hybrid DFT (HSE06) run on Ir1 P1 S1 (space group No. 31) finished: theoretical electronic band gap = 2.09 eV
DFT (r2SCAN) run on Nb3 O6 Tm1 (space group No. 182) (remark: 4f levels left out) finished: theoretical electronic band gap = 1.66 eV
DD-r2SCANH with spin-orbit coupling run on Ba2RuC18H18Cl6 (space group No. 147) finished: theoretical electronic band gap = 4.72 eV
r2SCAN+U run on Ni2O(O2) (space group R-3m) finished: theoretical electronic band gap = 2.23 eV
evGW0 run on wurtzite gallium mononitride (space group No. 186) finished: theoretical electronic band gap = 3.65 eV; vs measured: band gap = 3.44 eV (hexagonal, 298 K)
hybrid DFT (HSE06) run on Pb2Te7O16 (space group P3) finished: theoretical electronic band gap = 4.43 eV
G0W0 with spin-orbit coupling run on Hf1 S3 Sn1 (space group No. 14) finished: theoretical electronic band gap = 2.08 eV
DFT (r2SCAN) run on O6 Pt1 Sr1 Te1 (space group No. 149) finished: theoretical electronic band gap = 2.71 eV
r2SCAN+rVV10 run on BaN2 (barium diazenide) (space group No. 15) finished: theoretical electronic band gap = 0.00 eV
hybrid DFT (HSE06) run on K1 Mg2 S4 Y1 (space group No. 164) finished: theoretical electronic band gap = 3.58 eV
hybrid DFT (HSE06) run on Si3O6S (space group Cmm2) finished: theoretical electronic band gap = 1.76 eV
DFT (r2SCAN) run on Ca4 Sn1 Te5 (space group No. 164) finished: theoretical electronic band gap = 1.41 eV
r2SCAN+rVV10 run on Bi4 Cd1 (space group No. 14) finished: theoretical electronic band gap = 0.00 eV
hybrid DFT (HSE06) run on Ba2 O5 Ru1 (space group No. 107) finished: theoretical electronic band gap = 2.02 eV
HSEsol run on Br3 Ca1 Cl2 Li1 (space group No. 62) finished: theoretical electronic band gap = 2.89 eV
DFT (r2SCAN) run on Ir1 Sb3 Th1 (space group No. 57) finished: theoretical electronic band gap = 0.00 eV
hybrid DFT (HSE06) run on Al1 Be1 Ga1 O4 (space group No. 62) finished: theoretical electronic band gap = 6.51 eV
hybrid DFT (HSE06) run on Ag2 Cr1 I1 O6 (space group No. 146) finished: theoretical electronic band gap = 1.97 eV
r2SCANh run on Mn3Ti2SnO12 (space group Cmm2) finished: theoretical electronic band gap = 1.81 eV
DFT (r2SCAN) run on C9 Ca1 N18 Na12 Sr2 (space group No. 164) finished: theoretical electronic band gap = 3.70 eV
DFT (r2SCAN) run on Ge1 Si4 W7 (space group No. 129) finished: theoretical electronic band gap = 0.00 eV
DFT (r2SCAN) run on Be3 Hg1 I8 (space group No. 9) finished: theoretical electronic band gap = 2.61 eV
r2SCAN+rVV10 run on B1 Cu1 S2 (space group No. 33) finished: theoretical electronic band gap = 2.39 eV; vs measured: B1 Cu1 S2 (I-42d): band gap = 3.61 eV (powder, UV-Vis diffuse reflectance)
hybrid DFT (HSE06) run on K2FeO4 (space group Pnma) finished: theoretical electronic band gap = 3.62 eV
evGW0 run on BeO (beryllium monoxide) (space group No. 136) finished: theoretical electronic band gap = 11.08 eV; vs measured: BeO (P63mc): band gap = 10.4 eV
HSEsol run on Ge2 Sn1 Te3 (space group No. 156) finished: theoretical electronic band gap = 0.56 eV
HSE06+D3 run on Cl1 Mg1 Sb1 Se2 (space group No. 11) finished: theoretical electronic band gap = 1.98 eV
hybrid DFT (HSE06) run on As1 Ga1 H1 I1 (space group No. 156) finished: theoretical electronic band gap = 1.06 eV
hybrid DFT (HSE06) run on ordered Li3HfZr2.5Ti0.5Ni4In3Pb (space group No. 8) finished: theoretical electronic band gap = 0.63 eV
hybrid DFT (HSE06) run on Cu1 K3 Si2 Sn2 (space group No. 59) finished: theoretical electronic band gap = 1.25 eV
hybrid DFT (HSE06) run on As1 Ir1 Te1 (space group No. 198) finished: theoretical electronic band gap = 1.45 eV
G0W0 with spin-orbit coupling run on Sr2ScSbO6 (space group P21/c) finished: theoretical electronic band gap = 6.57 eV